Simulation summary

Formula; Symmetry; System; Method; Remark; Result; experimental value
paramelaconite (Cu4O3); -; Cu-site Zn (Zn_{Cu}) (4-fold site), 1 in every 16 substituted; PBEsol; doubtful: it relaxed to a cell whose proportions differ from the given one's by over 8%; substitution energy E_sub -1.23 eV; -
tetragonal AlIn3Pd4(110) surface; P4/mmm, #123; film thickness 11.1 Å; HSE12; doubtful; work function 4.61 eV; -
TiVO4; P21/m; (010) surface, 7.3 Å film; HISS; -; ionization potential 7.58 eV; -
Cd4Zn2S5Se; P3m1; -; HSE06; -; "theoretical widest DOS gap near the Fermi level E_F 1.682 eV; theoretical energy gap between occupied and unoccupied states 1.682 eV"; -
Sc3As2Te; I4/mmm; neutral Te-on-As antisite, 30-atom cell, from the pure elements; LDA; doubtful: it includes the strain energy of another functional's geometry; E_f 0.00 eV; -
rhombohedral Cl6SrTh(10-10) surface; R-3, #148; film thickness 9.8 Å; r²SCAN; -; theoretical direct gap E_g,dir 2.980 eV; -
monoclinic C4Mo2TiZr(010) surface; C2/m, #12; film thickness 7.7 Å; LDA; doubtful: it includes the strain energy of another functional's geometry; surface energy 3.35 J m-2; -
cubic DyPd2Sn(110) surface; Fm-3m, #225; film thickness 9.5 Å; PBEsol; doubtful; DOS spin polarization near E_F -75.79 %; -
Fr3Cu3As2; R-3m; Sn substituting for As, 1 in 8; DD-r2SCANH; -; "theoretical energy gap between occupied and unoccupied states 1.015 eV; total spin magnetic moment of the cell 1 μB; max. atomic spin moment m_s 0.233 μB"; -
tetragonal AsB2Mo5; I4/mcm, #140; -; WC; doubtful: it includes the strain energy of another functional's geometry; E_form -0.32 eV/atom; -
Hf3Au2CuAl3; P-62m; (10-10) surface, 11.6 Å film; HISS; -; density of states N(E) averaged over approximately E_F ± 0.2 eV 0.441 states/eV per atom; -
hexagonal Ga2Pd4ScZr; P-6m2, #187; Pd-site Au (Au_{Pd}) (next to 3 Ga, 4 Pd, 3 Sc and 1 Zr), 1 in every 16 substituted; r²SCAN; -; substitution energy E_sub 0.34 eV; -
trigonal BInSb2; P3m1, #156; -; r²SCAN; -; E_form 0.37 eV/atom; -
trigonal AlAs3Ga3P(11-20) surface; P3m1, #156; film thickness 7.9 Å; r2SCAN+D4; -; electron affinity 3.78 eV; -
cubic nickel; Fm-3m, #225; -; r²SCAN; -; "density of states N(E) averaged over approximately E_F ± 0.4 eV 1.215 states/eV per atom; DOS spin polarization near E_F -74.06 %; max. atomic spin moment m_s 0.751 μB"; ordered moment = 0.6 μB (for Ni, reduced to saturation at 0 K)
rhombohedral As2AuCs3K2(11-20) surface; R-3m, #166; film thickness 6.0 Å; r²SCAN; -; ionization potential 1.47 eV; -
tetragonal La2Ni2O5; P42/m, #84; -; LDA+U; -; theoretical electronic band gap 2.37 eV; -
cubic CaFe3O4; Pm-3m, #221; -; AM05; -; net magnetization 1.50 μB/atom; -
orthorhombic ScZn2Zr; Cmcm, #63; -; HSE06; doubtful: it includes the strain energy of another functional's geometry; E_form -0.33 eV/atom; -
keatite (silicon dioxide); -; O-site S (S_{O}) (site 1 of 3), 1 in every 24 substituted; HSE06; -; "theoretical widest DOS gap near the Fermi level E_F 6.090 eV; theoretical energy gap between occupied and unoccupied states 6.090 eV"; undoped SiO2 (phase not stated): band gap = 8.8 eV
rhombohedral Br2Li4NNa(11-20) surface; R-3m, #166; film thickness 7.6 Å; LDA; doubtful: it includes the strain energy of another functional's geometry; surface energy 0.41 J m-2; -
monoclinic La2SnZn5; P21/m, #11; neutral Zn-on-Sn antisite defect (Zn_{Sn}), 32-atom supercell; r²SCAN; -; density of states N(E) averaged over approximately E_F ± 0.4 eV 0.509 states/eV per atom; -
orthorhombic Nb5Ti; Cmmm, #65; -; PBEsol; -; "density of states N(E) averaged over approximately E_F ± 0.2 eV 1.549 states/eV per atom; Voigt–Reuss–Hill shear modulus 31.96 GPa; modulus of elasticity (Hill average) 90.16 GPa; VRH Poisson's ratio 0.411; longitudinal sound velocity v_l (polycrystalline) 5.073 km/s; transverse sound velocity v_t of the polycrystalline aggregate 1.976 km/s"; -
Ca2Pt7ZnP3; I-4m2; -; PBEsol; -; density of states N(E) averaged over approximately E_F ± 0.4 eV 0.325 states/eV per atom; -
ScW2Fe9; R-3m; neutral W vacancy, 36-atom cell; r²SCAN; -; "density of states N(E) averaged over approximately E_F ± 0.4 eV 0.670 states/eV per atom; DOS spin polarization near E_F -3.03 %; total spin magnetic moment of the cell 58.6 μB; max. atomic spin moment m_s 2.670 μB"; -
monoclinic Mg3S5Se3Zn5; Pm, #6; Zn-site In (In_{Zn}) (site 4 of 5), 1 in every 10 substituted; MS-PBEl; doubtful: it includes the strain energy of another functional's geometry; substitution energy E_sub 1.70 eV; -
ScTiSnN; P63mc; -; r²SCAN; -; "unit-cell edge length a 3.203 Å; c lattice constant 13.99 Å"; -
cubic AuTiZn2; Fm-3m, #225; neutral missing Zn atom (v_{Zn}), 32-atom supercell; r²SCAN; -; density of states N(E) averaged over approximately E_F ± 0.4 eV 0.691 states/eV per atom; -
NbRhPtCu; I-4m2; Pd substituting for Rh, 1 in 8; OFR2; doubtful: it includes the strain energy of another functional's geometry; substitution energy E_sub 0.16 eV; -
tetragonal Ru2Ta(001) surface; I41/amd, #141; film thickness 12.0 Å; HSEsol; -; density of states N(E) averaged over approximately E_F ± 0.2 eV 0.567 states/eV per atom; -
CaRh6As4; P-6m2; neutral As vacancy (6-fold site), 33-atom cell, from the pure elements; r2SCAN+D3(BJ)-ATM; -; E_f 2.96 eV; -
Tl2HgBr4; C2/m; (001) surface, 22.2 Å film; LDA; -; electron affinity 3.94 eV; -